Ca₂LaGeN (P4/mmm) by WC => calculated band gap Eg 0.00 eV
LiYbAg₂Sb₂ (P3̄m1) by PBEsol => calculated band gap Eg 0.00 eV
Ti₃Sb (Cmcm) by SCAN => calculated band gap Eg 0.00 eV [observed: Ti3Sb (Pm-3n): band gap = 0 eV (a metal, no gap)]
Zr4SiGe (P4/mbm), 2 + 2 superlattice by PBEsol => calculated band gap Eg 0.00 eV
TaNbFe₄Pt₂ (P4/mmm), m/n superlattice, m = 1, n = 1 by r²SCAN+SOC => calculated band gap Eg 0.00 eV
tantalum(IV) selenide, freestanding sheet, bilayer, 0° twist, Se atop Ta by rVV10 => calculated band gap Eg 0.00 eV
AcHFI (R3m) by rVV10 => calculated band gap Eg 3.53 eV
Zn2SeS (P-4m2), 4 + 4 superlattice by HSE06 => calculated band gap Eg 2.59 eV